Calculations on 2H-CuGaO2 (P63/mmc) with r²SCANh yield a theoretical smallest direct gap of 2.978 eV. As measured, CuGaO2 (Pna21) has a band gap of 1.47 eV (powder, diffuse reflectance absorption edge). With PBE, we obtain for PdPtSi2 (Pmn21) a theoretical band gap of 0.00 eV.